## Cl6 Cs2 Cu2 Pb1 (C2/m, no. 12)
HSE results
calculated direct gap Eg^dir: 3.46 eV
calculated electronic band gap Eg with SOC included: 2.92 eV
calculated Eg^dir (with SOC): 3.11 eV

## rock-salt MgSe
GW (G₀W₀@r2SCAN) results
calculated direct gap Eg^dir: 4.27 eV
Z_VBM: 0.80
spectral weight of the quasiparticle peak at the CBM: 0.82
calculated electronic band gap Eg with SOC included: 3.40 eV
calculated Eg^dir (with SOC): 4.14 eV
measured: MgSe (zinc blende, F-43m): band gap 4.05 eV (300 K); MgSe (zincblende, F-43m): band gap 4.0 eV

## β-CsPbIBr2
HSE results
calculated direct gap Eg^dir: 2.15 eV
calculated electronic band gap Eg with SOC included: 1.24 eV
calculated Eg^dir (with SOC): 1.24 eV

## AgScHfS4 (Imma)
HSE results
calculated direct gap Eg^dir: 1.56 eV
calculated electronic band gap Eg with SOC included: 1.55 eV
calculated Eg^dir (with SOC): 1.55 eV

## SrAgSBr (R-3m)
HSE results
calculated direct gap Eg^dir: 2.75 eV
calculated electronic band gap Eg with SOC included: 2.73 eV

## Ce1 I1 O9 V2 (Pbcm, no. 57)
HSE results
calculated direct gap Eg^dir: 1.76 eV

## C22H36MnN6O12 (P-1, no. 2)
HSE results
calculated direct gap Eg^dir: 3.37 eV

## O5 Pd1 Pm2 Ra1 (P4/mbm, no. 127)
HSE results
remark: 4f levels left out
calculated direct gap Eg^dir: 4.06 eV
calculated electronic band gap Eg with SOC included: 3.94 eV
calculated Eg^dir (with SOC): 4.04 eV

## PtH14C10O4 (P-1, no. 2)
HSE results
calculated direct gap Eg^dir: 3.62 eV
calculated electronic band gap Eg with SOC included: 3.42 eV
calculated Eg^dir (with SOC): 3.52 eV

## Br8 Np2 Pb1 (C2/m, no. 12)
HSE results
calculated direct gap Eg^dir: 3.12 eV

## Cs3 Ga1 O3 (C2/m, no. 12)
HSE results
calculated direct gap Eg^dir: 4.26 eV
calculated electronic band gap Eg with SOC included: 4.26 eV

## C10H12N8S2Zn (C2/c, no. 15)
HSE results
calculated direct gap Eg^dir: 5.15 eV
calculated electronic band gap Eg with SOC included: 5.15 eV

## As1 Br1 Ca1 Mg1 (R-3m, no. 166)
HSE results
calculated direct gap Eg^dir: 3.28 eV
calculated electronic band gap Eg with SOC included: 2.52 eV

## orthorhombic CdSnO3
HSE results
calculated direct gap Eg^dir: 2.57 eV
calculated electronic band gap Eg with SOC included: 2.57 eV
calculated Eg^dir (with SOC): 2.57 eV
measured: optical gap 3.0 eV (at an unstated temperature)

## Na1 Rb3 S6 Th2 (C2/m, no. 12)
HSE results
calculated direct gap Eg^dir: 3.88 eV
calculated electronic band gap Eg with SOC included: 3.85 eV
calculated Eg^dir (with SOC): 3.85 eV

## C8H18Cl6N10P6 (P-1)
r2SCAN+rVV10 results
calculated direct gap Eg^dir: 4.03 eV

## As5 Ca4 Cu3 Zn2 (P63/mmc, no. 194)
r²SCAN results
calculated direct gap Eg^dir: 0.14 eV

## Cl6 Cr2 K1 (P-31m, no. 162)
r2SCAN+U+rVV10 results
calculated direct gap Eg^dir: 0.20 eV

## F6 K2 Pd1 Rb1 (P21/c, no. 14)
HSE results
calculated direct gap Eg^dir: 2.85 eV

## AgMgRuF6 (P-31c)
HSE results
calculated direct gap Eg^dir: 2.65 eV

## Ce1 Cs1 Te4 (P4/nbm, no. 125)
HSE results
calculated direct gap Eg^dir: 1.76 eV

## K3Mn2SnBr9 (P-3m1)
HSE results
calculated direct gap Eg^dir: 3.45 eV
calculated electronic band gap Eg with SOC included: 2.95 eV

## Cu2 Np1 Rb2 Te4 (C2/m, no. 12)
HSE results
calculated direct gap Eg^dir: 0.80 eV

## Al1 Ga1 Hg1 Se4 (I-4, no. 82)
HSE results
calculated direct gap Eg^dir: 2.30 eV
calculated electronic band gap Eg with SOC included: 2.16 eV
calculated Eg^dir (with SOC): 2.16 eV